compound & space group & system & experiment & functional & remark & result \\
\hline
Ca₂SbTaO₆ & P4/mmm, no. 123 & - & - & DFT-PBE & - & V/N 14.3 Å3/atom \\
GeSiO₄ & Cmmm, no. 65 & - & - & PET-MAD-S 1.6+D3(BJ) (machine-learned potential) & - & V/N 8.5 Å3/atom \\
SrTiI₂ & P3̄m1, no. 164 & - & - & SevenNet-l3i5 (machine-learned potential) & - & C44 19.27 GPa; Poisson's ratio νH in the Hill approximation 0.326; speed of sound (longitudinal, polycrystalline) 2.723 km/s; shear sound speed (polycrystalline) 1.384 km/s; Debye temperature from elastic wave velocities 147.9 K \\
Hf₃ZrO₈ & P1, no. 1 & - & - & DFT (r2SCAN) & - & first-shell Hf bond distance (max.) 2.242 Å \\
NaLaHf₂S₆ & Amm2, no. 38 & - & - & RPBE & - & harmonic average of the effective mass of holes over crystal directions 0.760 mₑ \\
Ba₂NI & R3̄m, no. 166 & - & - & DFT-PBEsol & - & lattice parameter a 4.164 Å; c 24.83 Å; mass per unit volume 5.553 g/cm^3; nearest-neighbor distance averaged over all atoms 3.008 Å \\
WMoSe₄ & P6̄m2, no. 187 & biaxially strained by +1% in the (0001) plane & - & r2SCAN+D3(BJ) & - & harmonic average of the effective mass of holes over crystal directions 0.814 mₑ; elastic strain energy 3.078 meV atom⁻¹; avg. in-plane stress (+ = tension) 2.366 GPa \\
ScPbAsI₂ & P6̄m2, no. 187 & - & - & rVV10 & - & V/N 41.0 Å3/atom \\
FeNiAsCl & Pmm2 & - & - & rev-vdW-DF2 & not the ground state & magnetic moment per atom 0.66 μB/atom \\
Sc₂Ru₃Fe₃C₂ & P4̄m2, no. 115 & - & - & PET-OMat-S (machine-learned potential) & - & compression modulus 167 GPa \\
Ga₅AlP₅Sb & P3m1, no. 156 & - & - & DFT-PBEsol & without LO-TO splitting & highest phonon wavenumber at q = 0 (without LO–TO splitting) 431 cm-1 \\
Ba₂TiZrO₆ & Fm3̄m, no. 225 & - & Ba2TiZrO6 (alloy, Pm-3m): band gap = 3.3 eV (diffuse reflectance) & TASK & - & theoretical VBM–CBM gap 3.28 eV \\
CaHfPd₇Hg₃ & Pm, no. 6 & - & - & DFT-PBEsol & - & V/N 18.4 Å3/atom \\
Au₂CuSn₃ & Cm, no. 8 & - & - & DFT-PBEsol & - & V/N 21.1 Å3/atom \\
AgInCl₄ & C2/m, no. 12 & +1.5% (100) biaxial strain, out-of-plane dimension fixed & - & DFT (LDA) & without LO-TO splitting & highest phonon wavenumber at q = 0 (without LO–TO splitting) 289 cm-1 \\
rhombohedral antimony triiodide & - & biaxially strained by +2% in the (0001) plane & unstrained SbI3 (R-3): volume = 42.20 Å³/atom (diffraction) & PBE+D3 & - & V/N 41.1 Å3/atom \\
AlBNAs & P3m1 & - & - & DFT-PBEsol & - & frequency of the lowest Γ-point optical mode (negative values denote imaginary frequencies) 130.3 cm-1 \\
TiSn₃S₇Te & R3m, no. 160 & biaxially strained by -0.75% in the (0001) plane & - & DFT-PBE & - & lattice parameter a 7.626 Å; c 17.57 Å; mass per unit volume 4.257 g/cm^3; nearest-neighbor distance averaged over all atoms 2.551 Å; distance from tellurium to the closest atom in its first coordination shell 2.910 Å; first-shell Te bond distance (max.) 2.910 Å \\
rhombohedral aluminum carbide & R3̄m, no. 166 & biaxially strained by +4.5% in the (112̄0) plane & unstrained Al4C3 (R-3m): volume = 11.42 Å³/atom (diffraction) & DFT-PBEsol & - & V/N 12.3 Å3/atom \\
CdCl2-type NiCl2 & R-3m & - & - & rev-vdW-DF2 & - & frequency of the lowest Γ-point optical mode (negative values denote imaginary frequencies) 168.0 cm-1 \\
InGa₅P₆ & Cm, no. 8 & - & - & DFT-PBEsol & - & V/N 20.9 Å3/atom \\
24R-SiC & R3m & +1.2% biaxial strain in the (0001) plane & - & MEAM (force field) & - & elastic strain energy 5.014 meV atom⁻¹; avg. in-plane stress (+ = tension) 6.373 GPa \\
Ru₂CoNi & Fm3̄m, no. 225 & pressurized to 6 GPa & - & DFT-PBEsol & - & V/N 11.8 Å3/atom \\
Sr₂TiZrO₆ & P4/mmm, no. 123 & pressurized to 2 GPa & - & DFT-PBEsol & - & volume change -1.107 % \\